Simulation summary

In the lab, CsBi3Se5 (Pnma) shows a volume of 32.86 Å³/atom (293 K, diffraction). r²SCAN-L gives the cesium bismuth selenide CsBi3Se5 (space group Pnma, orthorhombic) a volume of 33.3 Å³/atom.
Measurements on Fe3O4 (Fd-3m) find a = 8.396 Å (spinel, powder, crystallite size 95 nm, X-ray diffraction). r²SCAN+D3 gives magnetite (Fe3O4) (remark: D3 may have made this false) a lattice constant a of 8.334 Å.
Experiment gives Ga4SnS7 (Pc) a band gap of 3.1 eV. GGA-PBEsol gives the gallium tin sulfide Ga4SnS7 (space group Pc, monoclinic) a calculated band gap of 2.25 eV.
In experiments on KOH (P21/c), the volume is 14.04 Å³/atom (diffraction). optB88-vdW predicts that KOH (space group P21/c, monoclinic) has a volume of 13.6 Å³/atom.
r²SCANh predicts that Cs3Nb2AsSe11 (space group Cc, monoclinic) (structure relaxed with r2SCAN+rVV10) has a calculated least direct gap of 2.06 eV.
Measurements on Tl4CdI6 (P4/mnc) find a band gap of 2.8 eV (direct). DD-r²SCANH with spin-orbit coupling predicts that the thallium cadmium iodide Tl4CdI6 (space group P4/mnc, tetragonal) (structure relaxed with r2SCAN+rVV10) has a calculated least direct gap of 2.73 eV.
r²SCAN+rVV10 predicts that intermetallic CoGa3 (space group P42/mnm, tetragonal) has a net magnetic moment of 0.00 μB/atom.
SCAN predicts that the tungsten chloride WCl4 (space group C2/m, monoclinic) has a volume of 24.2 Å³/atom.
Experiment gives MoSi2 (I4/mmm) a bulk modulus of 210 GPa. r²SCAN, Reuss's bound at 300 K gives alpha-MoSi2 (space group I4/mmm) a bulk modulus of 211 GPa.
Measurements on CsAu (Pm-3m) find a volume of 38.60 Å³/atom (293 K, diffraction). GGA-PBE predicts that CsCl-type CsAu (space group Pm-3m, cubic) has a volume of 41.8 Å³/atom.
BLYP predicts that BaFeSi4O10 (space group P4/ncc) has an isotropic shear modulus of 27.3 GPa, an isotropic Young's modulus of 73.5 GPa, an isotropic Poisson's ratio of 0.344, an elastic constant C11 of 162 GPa, an elastic constant C12 of 70.8 GPa and an elastic constant C13 of 48.4 GPa.
r²SCAN+D4 predicts that the cerium rhodium arsenide CeRhAs (space group Pnma, orthorhombic) has an isotropic shear modulus of 33.6 GPa, an isotropic Young's modulus of 91.2 GPa, an isotropic Poisson's ratio of 0.358, an elastic constant C11 of 112 GPa, an elastic constant C12 of 56.6 GPa and an elastic constant C13 of 77.3 GPa.
PET-MAD (a learned potential that was trained on r²SCAN), at its own relaxed structure and not DFT's predicts that C15 LuAl2 has a formation energy of -0.51 eV/atom.
In experiments on TlBiS2 (R-3m), the band gap is 0.4 eV. revPBE+D3 predicts that the thallium bismuth sulfide TlBiS2 (space group R-3m, rhombohedral) has a calculated least direct gap of 0.46 eV.
B3LYP predicts that LaVI5O16 (space group P21/c, monoclinic) (at the r²SCAN equilibrium geometry) has a calculated band gap of 3.76 eV.
When SrF2 (Fm-3m) is measured, the formation enthalpy is -1216.3 kJ/mol (298 K). vdW-DF2 predicts that fluorite-type SrF2 has a formation energy of -4.29 eV/atom.